Compound	Symmetry	System	Method	Remark	Result	measured
Co₂B (dicobalt boride)	I4/mcm	-	MS1	-	density of states within about 0.2 eV of the Fermi level 0.365 states/eV per atom; spin polarisation near the Fermi level -12.30 %; largest spin moment on one atom 1.349 μB	ordered moment = 0.76 μB (tetragonal I4/mcm, for Co, magnetization)
Y-Rh-Ag-Zn compound YRhAgZn	F4̄3m	-	PBEsol+SOC	-	calculated band gap 0.00 eV	-
delafossite PdCoO2	R-3m	+2.4% biaxial strain in the (0001) plane	PET-MAD-S 1.6 (machine-learned potential)	without LO-TO splitting	highest zone-center phonon frequency 693 cm⁻¹	unstrained PdCoO2 (delafossite, R-3m): highest zone-centre phonon = 730 cm⁻¹ (single crystal)
AlPS₂TeSe	P1	1 + 1 superlattice	DFT (PBEsol)	-	mean electron effective mass 0.67 electron masses	-
Ta₅ZrCN₂	P3m1	-	SCAN	-	formation energy -0.88 eV per atom	-
Ba₄Tl₃InBiAs₃	Cm	-	DFT (PBEsol)	doubtful	mean electron effective mass 0.61 electron masses	-
Al2CTe	I-42d	-	mTASK	-	hole mass (harmonic mean over directions) 0.442 m_e	-
Si₇Ge₉	P3m1	+2.4% uniaxial strain along [0001], other dimensions held	DFT (r2SCAN)	without LO-TO splitting	highest zone-center phonon frequency 477 cm⁻¹	-
In2Te3	P21/m	-	SevenNet-0 (machine-learned potential)	-	formation energy -0.35 eV per atom	In2Te3 (ZnS type, F-43m): formation enthalpy = -199 kJ/mol (298 K)
rubidium platinum oxide Rb₂PtO₂	Immm	-	DFT (r2SCAN)	-	hole mass (harmonic mean over directions) 1.557 m_e	-
Ta-Ti-Rh compound Ta₃TiRh₂	P4mm	-	DFT (PBEsol)	-	density of states within about 0.2 eV of the Fermi level 0.838 states/eV per atom	-
ZrMoGe2Si2	C2/m	-	DFT (PBEsol)	-	volume 15.6 Å³ per atom	-